Simulation summary

According to SevenNet-l3i5 (machine-learned potential), Sr2Ca2Mg2P2BiSb [Cm] has an average volume per atom of 29.1 Å³ per atom.
Experimentally, ZrS (P4/nmm) has a volume of 19.88 Å³/atom (diffraction). At the r2SCAN+SOC level, ZrS (zirconium monosulfide) [P4/nmm] shows an average volume per atom of 18.0 Å³ per atom.
According to DFT-PBEsol, Si6CSn2Ge3 [C2] has an average volume per atom of 20.5 Å³ per atom.
At the DFT-PBEsol level, lanthanum indium zinc selenide (LaInZnSe3) [P2_1/m] shows an average volume per atom of 28.8 Å³ per atom.
At the DFT-PBEsol level, intermetallic FeRu2Ni2Cu [C2] (remark: not the ground state) shows an average volume per atom of 11.6 Å³ per atom.
At the SevenNet-0 (machine-learned potential) level, cobalt palladium copper oxide (Co2PdCuO) [P4/mmm] shows an average volume per atom of 11.8 Å³ per atom.
According to DFT-r2SCAN, Ba4Hg2AsP3 [Cm] has an average volume per atom of 31.3 Å³ per atom.
According to DFT-PBEsol, SrS2O [Aea2] has an average volume per atom of 22.4 Å³ per atom.